Calculated properties

crystal & symmetry & method & theoretical band gap [eV] & lab value \\
\hline
Zr5TiGeN2Te & Pmmn, orthorhombic & PBEsol & 0.00 & - \\
FeGe & P4/mmm, tetragonal & r2SCAN & 0.00 & FeGe (hexagonal kagome (CoSn type), P6/mmm): band gap 0 eV (metallic, no gap) \\
Chevrel-phase MgMo3Se4 & P-1, triclinic & HSE06 & 1.68 & - \\
BaCaSi & P4/nmm, tetragonal & r²SCAN+rVV10 & 0.16 & - \\
Zr4SiCN4 & P6_3mc, hexagonal & r2SCAN & 0.00 & - \\
Si2O3Cl2 & R-3, rhombohedral & HSE06 & 7.46 & - \\
Li3CuMgBeAl4Se2S8 & P1 & HSE06 & 4.08 & - \\
ThPt12 & R-3m, rhombohedral & r2SCAN & 0.00 & - \\